Within SevenNet-0 (machine-learned potential), NbTiO₄ in P2₁/c, #14 is found to have a Voigt–Reuss–Hill shear modulus of 80.59 GPa and a VRH Young's modulus of 218.3 GPa.
A 2D sheet of FeSe (-1% biaxial strain in its plane) was studied in PET-OMAD-S (machine-learned potential) (remark: without LO-TO splitting), where its highest phonon wavenumber at q = 0 (without LO–TO splitting) equals 351 cm-1.
Within PBE+D4, GaS in P63mc (remark: doubtful: it includes the strain energy of another functional's geometry) is found to have a formation energy from the elements of -0.76 eV per atom. In experiments on GaS (hexagonal, P63/mmc), the formation enthalpy is -209.2 kJ/mol, or -1.084 eV/atom (298 K).
Within revPBE, Al₅AgMoW in P4/mmm, #123 (+3.6% biaxial strain in the (100) plane) is found to have a calculated band gap E_g of 0.00 eV.
Mo₂Nb in Fmmm, #69 was studied in DFT-PBE, where its density ρ equals 9.556 g/cm³, its mean nearest-neighbor separation equals 2.730 Å, its cell length a equals 3.206 Å, its length of lattice vector b equals 4.567 Å, its cell parameter along the c axis equals 13.52 Å and its average nearest-neighbor distance at the 8-coordinate Nb site equals 2.794 Å.
ordered PbZr₀.₅Ti₀.₅O₃ in P4mm, #99 (-3% biaxial strain in the (100) plane, other dimensions held) was studied in DFT-PBEsol, where its mean nearest-neighbor separation equals 2.025 Å, its smallest first-neighbour distance of zirconium equals 1.972 Å and its maximum first-shell bond length around zirconium equals 2.164 Å.
Within DFT-PBE, NiSi in Pmmn, #59 (+0.75% biaxial strain in the (001) plane) is found to have a volume per atom of 11.8 Å³/atom. Measurements on unstrained NiSi (Pnma) find a volume of 12.09 Å³/atom (diffraction).
Within MACE-MPA-0 (machine-learned potential), Sc₂ZnGeO₆ in P-6m2, #187 is found to have a formation energy from the elements of -2.54 eV per atom.
θ-Ni₂Si in P6₃/mmc, #194 was studied in DFT (LDA), where its electronic DOS in a window of about ±0.2 eV centered on the Fermi energy equals 0.532 states/eV per atom.
Nb was studied in DFT-PBEsol, where its volume per atom equals 17.5 Å³/atom. When it is measured, the volume is 18.07 Å³/atom (diffraction).
ordered InAl₀.₅Ga₀.₅Se₃ in P1, #1 (on the lattice of In2AlGaS6) was studied in DFT-PBE, where its orientationally averaged effective hole mass (harmonic average) equals 0.301 mₑ.
Within DFT-PBE, BiSbO2Te2 in Cmmm (at 6 GPa) is found to have a volume per atom of 22.7 Å³/atom.
wurtzite CdTe in P63mc was studied in DFT-r2SCAN, where its elastic stiffness coefficient c13 equals 26.73 GPa, its elastic stiffness coefficient c33 equals 70.69 GPa, its elastic stiffness coefficient c44 equals 11.87 GPa, its ν (Hill average) equals 0.344, its longitudinal sound velocity v_l (polycrystalline) equals 3.228 km s⁻¹ and its polycrystalline shear wave velocity equals 1.573 km s⁻¹. Experimentally, CdTe (zincblende, F-43m) has a Poisson's ratio of 0.41, a longitudinal speed of sound of 3.4 km/s (300 K) and a transverse speed of sound of 1.7 km/s (300 K).
MgZn in P63/mmc (+2% biaxial strain in the (0001) plane, other dimensions held) was studied in CHGNet 0.3.0 (machine-learned potential), where its strain energy per atom equals 4.206 meV/atom and its ⟨σ_∥⟩ (tension positive) equals 1.660 GPa.
PtAgCuAl in F-43m was studied in DFT-PBEsol, where its volume per atom equals 14.5 Å³/atom.
Within r²SCAN+D3(BJ)-ATM, GaInS₃ in R32, #155 is found to have a formation energy from the elements of -0.75 eV per atom.
Within DFT-PBE, Zr₂LaKO₆ in I-42m, #121 is found to have an average electron effective mass of 2.03 mₑ.
Within PBE+U, MoCrBiO₆ in P4₂nm, #102 is found to have a volume per atom of 12.7 Å³/atom.
alpha-BiI in C2/m, #12 was studied in HSE06@PBE, where its calculated band gap E_g equals 0.95 eV. Experimentally, it has a band gap of 0.17 eV (roughly, a direct gap, at 80 K, by angle-resolved photoemission, on a single crystal).
TiSiC₂ in P3m1, #156 (+1.5% biaxial strain in the (0001) plane, other dimensions held) was studied in DFT-PBEsol (remark: doubtful), where its average electron effective mass equals 0.28 mₑ.
Hg2BrI in I4mm (+1% biaxial strain in the (110) plane) was studied in DFT-PBEsol, where its lowest Γ-point phonon frequency excluding acoustic modes (imaginary reported as negative) equals 23.69 cm-1, its ⟨ε_∞⟩ equals 7.737 and its long-wavelength index of refraction (isotropic average) equals 2.781.
Within LAK, CrCuKN₂ in P-4m2, #115 (on the lattice of KCuWN2) is found to have a net magnetization of 0.40 μB/atom.
Rh₄ScY₃ in Im-3m, #229 was studied in DFT-PBE, where its lowest Γ-point phonon frequency excluding acoustic modes (imaginary reported as negative) equals 73.18 cm-1.
Ge2SbGaS5 in P3m1 was studied in r²SCAN+rVV10 (remark: doubtful: the gap is so narrow that the bands may be inverted), where its orientationally averaged effective hole mass (harmonic average) equals 0.473 mₑ.